Simulation summary

- Co2Ni3 (#12): PBEsol+SOC magnetization M 1.03 μB per atom
- TaZnAl2 (P4/mmm): DFT-PBEsol D(E) averaged from about 0.2 eV below to about 0.2 eV above EF 0.451 states/eV per atom, average Fermi velocity 5.886 10⁵ m/s, G_VRH 79.29 GPa, modulus of elasticity (Hill average) 199.5 GPa, relative energy E_rel (reference: I4/mmm structure) 23.12 meV atom⁻¹, Poisson's ratio (Voigt–Reuss–Hill average) 0.258
- Fe4IrCoSi2 (#115): DFT-PBEsol volume 11.2 Å^3/atom
- La4O3 (#139): revTPSS D(E) averaged from about 0.2 eV below to about 0.2 eV above EF 0.681 states/eV per atom
- RuAl2 (#63): PET-OMat-S (machine-learned potential) Debye temperature (elastic) 515.5 K; vs expt.: RuAl2 (orthorhombic TiSi2 type, Fddd): Debye temperature = 520 K (ceramic, from elastic constants, ultrasonic pulse echo)
- PtNiCu3Al5 (#99): DFT (LDA) D(E) averaged from about 0.2 eV below to about 0.2 eV above EF 0.228 states/eV per atom
- La4Ag2PbGa (#166): DFT-PBEsol formation energy per atom -0.42 eV/atom
- GeH3Cl (#36), 4 GPa: rVV10 volume 12.8 Å^3/atom
- K2ZrTiO6 (#8), -0.8% uniaxial deformation along [100]: G0W0+BSE binding energy Eb of the lowest-energy direct exciton 1.016 eV, lowest dipole-allowed exciton energy 3.598 eV, refractive index at 589 nm including excitonic effects 2.020
- In2B3N3P2 (I-4m2): PET-OMat-S (machine-learned potential) volume 13.5 Å^3/atom
- LiIn2AsS2 (#119): PET-MAD-S 1.6+D3(BJ) (machine-learned potential) formation energy per atom -0.90 eV/atom
- VIrSe4 (#12): r²SCAN+rVV10 magnetization M 0.15 μB per atom
- TiCoNi2Ge2 (P4mm): PBEsol+SOC D(E) averaged from about 0.2 eV below to about 0.2 eV above EF 1.122 states/eV per atom, largest local spin magnetic moment μ_spin 1.087 μB, maximum on-site orbital magnetic moment (absolute value) 0.111 μB
- WTi2Si2C5 (R3m): DFT-r2SCAN formation energy per atom -0.08 eV/atom
- Cu3ZnTe4 (#215): DFT-HSE06 formation energy per atom -0.14 eV/atom
- Rh6AgAuZn4 (#139): DFT-r2SCAN calculated bandgap 0.00 eV
- LaZn3Al (#107), 4 GPa: DFT-PBEsol D(E) averaged from about 0.2 eV below to about 0.2 eV above EF 0.435 states/eV per atom
- CuNi (#51): DFT (LDA) D(E) averaged from about 0.2 eV below to about 0.2 eV above EF 1.298 states/eV per atom
- CoPt2 (#139), (001) in-plane biaxial strain of +1%: DFT-PBEsol D(E) averaged from about 0.2 eV below to about 0.2 eV above EF 0.945 states/eV per atom, average Fermi velocity 4.253 10⁵ m/s, spin polarization near the Fermi level -47.84 %, largest local spin magnetic moment μ_spin 1.946 μB, direction-averaged in-plane stress σip (positive for tension) 3.753 GPa
- NaCdI3 (R-3): GLLB-SC (remark: doubtful) mh* (harmonic average over directions) 1.089 m₀
- Cs2La2OSe3 (P3m1): DFT-HSE06 formation energy per atom -2.08 eV/atom
- AgCo4MnSe8 (#216): DFT-PBEsol volume 18.1 Å^3/atom
- MnNbO3 (#167): PET-OMat-S (machine-learned potential) (remark: without LO-TO splitting) ω_max(Γ) 614 cm⁻¹
- Hf3SnS5Se3 (#156): PET-OMAD-S+D3(BJ) (machine-learned potential) G_VRH 29.87 GPa, modulus of elasticity (Hill average) 73.47 GPa, elastic constant C11 131.6 GPa, elastic constant C12 28.89 GPa, elastic constant C13 16.37 GPa, elastic constant C33 57.36 GPa